compound & method & Néel temperature [K] & mean-field transition temperature TMF [K] & Curie–Weiss temperature [K] & energy span of the magnon dispersion [meV] & maximum spin-wave velocity [km/s] & experiment \\
\hline
beta-CoCsO2 & r2SCAN & 379 & 1120 & -810 & 186 & 66 & Néel temperature = 423.7 K (by muon-spin relaxation) \\